Crystal	Symmetry	Case	Functional	Remark	Result	lab value
Pb₇STe₆	C2/m	sodium substitutional on lead (Na_Pb) (site 4 of 4), 1 in 21	r²SCAN	-	length of lattice vector a 7.889 Å; b-axis lattice constant 4.536 Å; lattice parameter c 26.19 Å; mean distance between the dopant and its 6 nearest neighbours 3.244 Å; relative change in volume per atom -0.801 %	-
Ga₃Cu₄ScO₈	P2/m	-	r²SCAN	-	length of lattice vector a 5.246 Å; b-axis lattice constant 3.030 Å; lattice parameter c 11.42 Å	-
orthorhombic ZnSnN2	Pna21	-	r²SCAN	-	length of lattice vector a 5.854 Å; b-axis lattice constant 6.738 Å; lattice parameter c 5.480 Å; volumetric mass density 6.518 g/cc; average nearest-neighbor distance ⟨d_NN⟩ 2.051 Å; min. internuclear distance 2.047 Å	ZnSnN2 (Pna21): a = 5.954 Å (film, synchrotron XRD, on the paper's own axes)
Ga₆InP₃As₄	R3m	-	r²SCAN	-	length of lattice vector a 3.986 Å; lattice parameter c 68.46 Å	-
MnYbSb₂	P4/nmm	lead substitutional on antimony (Pb_Sb) (8-fold site), 1 in 16	r²SCAN	-	length of lattice vector a 4.326 Å; lattice parameter c 10.64 Å; mean distance between the dopant and its 8 nearest neighbours 3.182 Å; relative change in volume per atom 0.517 %	-
AgCa₂TeO₆	P1	-	GGA-PBEsol	-	length of lattice vector a 5.447 Å; b-axis lattice constant 5.560 Å; lattice parameter c 5.786 Å	-
YbPb	P4/mmm	-	r²SCAN	doubtful	length of lattice vector a 3.561 Å; lattice parameter c 4.468 Å	a = 3.596, c = 4.443 Å (diffraction)
GaPd₉Ta₂	P4/mmm	-	r²SCAN	-	length of lattice vector a 3.922 Å; lattice parameter c 11.79 Å	-